Computed values

| Crystal | Symmetry | Case | Method | Remark | Result | experimental value |
|---|---|---|---|---|---|---|
| rhombohedral LaH2Br | R-3m, no. 166 | - | DFT (LDA) | - | formation energy -1.35 eV/atom | - |
| NbIrSn | F-43m | +1.6% biaxial strain in the (001) plane, other dimensions held | DFT (r2SCAN) | - | mean distance to the nearest neighbour 2.715 Å; shortest distance from Nb to its first shell of neighbours 2.715 Å; longest distance from Nb to its first shell of neighbours 2.715 Å | - |
| In5Ga2P3Bi4 | R3m | - | DFT (r2SCAN) | - | density 6.269 g/cm³; mean distance to the nearest neighbour 2.672 Å; lattice constant a 4.413 Å; lattice constant c 77.37 Å; mean distance from the Bi site to its 4 nearest neighbours 2.833 Å | - |
| trigonal CaCu2S2 | P-3m1, no. 164 | - | DFT-PBEsol | without LO-TO splitting | highest zone-center phonon 311 cm-1 | - |
| orthorhombic Co4ZrTaSi4 | Cmmm, no. 65 | +0.8% (001) biaxial strain | DFT-PBEsol | - | density of states within about 0.2 eV of the Fermi level 0.467 states/eV per atom; energy relative to the unstrained cell 2.299 meV/atom; mean in-plane stress, positive in tension 3.592 GPa | - |
| sellaite (MgF2) | - | under +3% shear between [001] and [110] | PET-MAD-S 1.6 (machine-learned potential) | - | mean lattice thermal conductivity at 300 K 21.60 W/(m K); lattice thermal conductivity across the c axis at 300 K 17.92 W/(m K); lattice thermal conductivity along the c axis at 300 K 28.95 W/(m K); mean lattice thermal conductivity at 300 K with a single isotope of each element 21.93 W/(m K) | unstrained MgF2 (P42/mnm): thermal conductivity = 14.6 W/(m K) (Kodak Irtran 1), thermal conductivity = 21 W/(m K) (single crystal, in the basal plane), thermal conductivity = 30 W/(m K) (single crystal, along c) |
| tetragonal MgAu2O4 | I4_1/a, no. 88 | - | WC | doubtful: it includes the strain energy of another functional's geometry | formation energy -0.82 eV/atom | - |
| monoclinic In3GaP3As | Pm, no. 6 | 6 GPa | hybrid DFT (HSE06) | without LO-TO splitting | highest zone-center phonon 387 cm-1 | - |
| tetragonal Ca8SnGeP2 | I4/mmm, no. 139 | 3 GPa | hybrid DFT (HSE06) | - | volume 28.0 Å³/atom | - |
| tetragonal Zr2PdAg3In2 | P-4m2, no. 115 | - | DFT-PBEsol | - | resistivity at 300 K 25.7 μΩ cm | - |
| orthorhombic LaSc3 | Cmmm, no. 65 | - | DFT (LDA) | doubtful | mean Fermi velocity 2.053 10⁵ m/s | - |
| tetragonal Pb4SeTe3 | P4/mmm, no. 123 | +3% (110) biaxial strain | GFN1-xTB (tight binding) | - | volume 31.0 Å³/atom | - |
| orthorhombic CuAgO2 | Pmna, no. 53 | - | rev-vdW-DF2+U | - | volume 12.5 Å³/atom | CuAgO2 (R-3m): volume = 12.39 Å³/atom (diffraction) |
| orthorhombic Ti2MoNi | Cmmm, no. 65 | - | SG4 | - | volume 14.3 Å³/atom | - |
| rhombohedral KRb2TlCl6 | R-3, no. 148 | - | hybrid DFT (HSE06) | without LO-TO splitting | highest zone-center phonon 258 cm-1 | - |
| chalcopyrite CuBSe2 | I-42d | - | DFT-PBEsol | - | volume 16.6 Å³/atom | - |